DFT results

rhombohedral ScCrO₃ (scandium chromite) (space group R3̄) / HSE / calculated energy gap: 4.78 eV
tetragonal Ti₈ScPb₇O₂₄ (space group P4mm) / r²SCAN / calculated energy gap: 0.00 eV
SrBiO2Cl (space group Cmcm) / DD-r²SCANH with spin-orbit coupling / calculated energy gap: 5.31 eV; vs experimental value: band gap = 3.5 eV (powder)
rhombohedral Lu₄Sr₃O₉ (space group R3) / HSE / calculated energy gap: 4.74 eV
GaAlN2 (space group Pna21) / DD-RSH-CAM with spin-orbit coupling / calculated energy gap: 5.05 eV
orthorhombic Ga₃ZnON₃ (space group Pmn2₁) / r²SCAN / calculated energy gap: 1.91 eV
Rb2Pd3PtO6 (space group R-3m) / GW (G₀W₀@r²SCAN) / calculated energy gap: 2.59 eV
tetragonal Sc₂Cu₂Sr₃O₅S₂ (space group I4/mmm) / PBE0 / calculated energy gap: 3.76 eV; vs experimental value: band gap = 3.3 eV (polycrystal, 295 K, diffuse reflectance)